Computed values

- Zn2Ge in Fm-3m: DFT-PBEsol E_form 0.09 eV per atom
- K2CaSn2S4 in C2/m, No. 12: DFT-r2SCAN hole eff. mass (directional harmonic avg.) 0.815 m_e, arithmetic mean of the Voigt and Reuss shear moduli 11.23 GPa, Young's modulus (Voigt–Reuss–Hill average) 28.12 GPa, Hill-averaged Poisson ratio 0.252, longitudinal sound velocity vl (polycrystalline) 3.424 km s⁻¹
- ordered AlAs0.5P0.5 in P-4m2, No. 115: PBEsol+D3(BJ) highest Gamma-point phonon wavenumber of the calculated cell 428.2 1/cm
- TaNbWMo in F-43m, No. 216: DFT-PBEsol E_form -0.11 eV per atom
- Nb6MoRh in Cmmm, No. 65: DFT-HSE06 (remark: without LO-TO splitting) highest optical phonon frequency at Γ 260 1/cm
- MgCdPb2P4 in I-4: r2SCAN+rVV10 theoretical direct band gap 0.339 eV
- RuPSe in P21/c, No. 14, under 12 GPa: DFT-PBEsol average volume per atom 15.1 A^3/atom
- LuHfNO2 in I212121, No. 24: WC (remark: doubtful: it includes the strain energy of another functional's geometry) E_form -3.01 eV per atom
- Sc2VMoGa2 in P-4m2: DFT-r2SCAN density 5.905 g cm⁻³, avg. NN distance rNN 2.696 Å, a 3.767 Å, lattice parameter c 7.454 Å, average Sc-site bond length (5 nearest neighbors) 2.798 Å
- In5AlP4Sb2 in P3m1, No. 156: DFT-PBEsol (remark: without LO-TO splitting) highest optical phonon frequency at Γ 410 1/cm
- TiCu3 in Pm-3m, No. 221, in the unit cell of TiPd3: DFT-r2SCAN (remark: without LO-TO splitting) highest optical phonon frequency at Γ 191 1/cm
- MgYAu2 in P4/mmm: PET-OMAD-S (machine-learned potential) average volume per atom 19.9 A^3/atom
- YAuZnAl2 in I4mm, No. 107: SCAN (remark: doubtful: it includes the strain energy of another functional's geometry) E_form -0.80 eV per atom
- BaCu2HfTe4 in I222: DFT-PBEsol average volume per atom 31.0 A^3/atom
- HgGa4Sb4Te in R3m, No. 160, -1% uniaxial strain parallel to [11-20]: B3PW91 (remark: doubtful: differences from other cells or methods may come from unequal k-meshes, smearings or other settings) theoretical direct band gap 0.745 eV
- NaSbSe2 in R-3m, No. 166, (11-20) in-plane biaxial strain of +0.75%: PBEsol+D3(BJ) energy relative to the unstrained structure 0.749 meV/atom, mean in-plane stress σ∥ (positive = tensile) 0.640 GPa
- GaIn6N2As5 in R3m, No. 160: DFT-r2SCAN average volume per atom 23.7 A^3/atom
- Ga4BAs5 in R3m, No. 160, +1% uniaxial strain parallel to [11-20]: GFN1-xTB (tight binding) average volume per atom 21.9 A^3/atom
- Sc3AlO in Pm-3m, No. 221: DFT-PBEsol (remark: without LO-TO splitting) highest optical phonon frequency at Γ 508 1/cm
- ZnSiO3 in R32: DFT-HSE06 theoretical band gap 5.31 eV
- SiP in P-3m1, No. 164, (0001) in-plane biaxial strain of +2%: optB88-vdW average volume per atom 21.5 A^3/atom; vs observed: unstrained SiP (Cmc21): volume = 20.64 Å³/atom (293 K, diffraction)
- IrRhZnGa in F-43m, -3% biaxial strain in the (110) plane: MACE-MPA-0 (machine-learned potential) (remark: without LO-TO splitting) highest optical phonon frequency at Γ 244 1/cm
- BaIrNiAg in R3m: DFT (LDA) E_form 0.05 eV per atom
- MgMoS4 in P2/c: DFT-PBEsol average volume per atom 19.8 A^3/atom